Simulation summary

GGA-PBEsol run on trigonal Co9WTa2 (space group #164) finished: bulk modulus = 286 GPa
PET-OMat-S+D3(BJ) (machine-learned potential) run on BiSbS2I2 (space group Pmn21) finished: bulk modulus = 22 GPa
HSE run on rhombohedral GaRu4Nb3 (space group #166) finished: bulk modulus = 262 GPa
GGA-PBEsol run on orthorhombic ZnRh2Y2 (space group #71) finished: bulk modulus = 116 GPa
CHGNet 0.3.0 (machine-learned potential) run on orthorhombic CdZn2O3 (space group #36) finished: bulk modulus = 111 GPa
GGA-PBEsol run on orthorhombic MgBaSi (space group #62) finished: bulk modulus = 39 GPa
r²SCAN run on cubic NiMo3 (space group #223) finished: bulk modulus = 264 GPa
r²SCAN run on orthorhombic NbC (space group #38) finished: bulk modulus = 279 GPa [measured: NbC (Fm-3m): bulk modulus = 300 GPa (room-temperature experiment of Brown et al. 1966)]